DFT results

Crystal  Space group  System  experiment  Theory  Remark  Result
SnCd2Mg  P4/mmm, tetragonal  -  -  HSE06 hybrid DFT  without LO-TO splitting  top optical phonon 178 cm⁻¹
GaCuNi2  P4/mmm, tetragonal  +4.5% [110]/[001] shear strain  -  HSE06 hybrid DFT  -  computed band gap 0.00 eV
RhF3  R-3c, rhombohedral  -  volume 11.64 Å³/atom (diffraction)  r2SCAN meta-GGA  -  volume 11.7 Å³ per atom
MgHgBeTe3  Imm2, orthorhombic  -  -  DFT (PBEsol)  -  mean electron mass 0.11 electron masses
AlCuBe2Te4  I-42m, tetragonal  at a pressure of 3 GPa  -  HISS  without LO-TO splitting  top optical phonon 510 cm⁻¹
SnHgAg2S2Se2  C2, monoclinic  -  -  DFT (PBEsol)  -  energy of formation -0.23 eV per atom
Sr2OPo  P4/nmm  -  -  r2SCAN meta-GGA  -  lattice constant a 4.839 Å; lattice constant c 9.654 Å; density 5.881 g/cm³; mean distance to the nearest neighbour 2.674 Å; shortest distance from Po to its first shell of neighbours 3.425 Å; longest distance from Po to its first shell of neighbours 4.071 Å
RuMo3  P4/mmm, tetragonal  using the Ta3Ru cell parameters  -  TPSS  -  density of states within about 0.2 eV of the Fermi level 1.317 states/eV per atom; mean Fermi velocity 3.025 10⁵ m/s
GeSn6C  P3m1, trigonal  (0001)-plane biaxial strain: -1.2%  -  DFT (PBEsol)  -  lowest optical phonon at the zone centre (negative if imaginary) 19.40 cm⁻¹
Y2NiPtC  P4/mmm  -  -  DFT (PBEsol)  -  bulk modulus 132 GPa
V2Cs2TeSSe4  P1, triclinic  -  -  r2SCAN meta-GGA  -  volume 32.3 Å³ per atom
AgTi5  Cmmm, orthorhombic  -  -  EAM (force field)  -  volume 18.0 Å³ per atom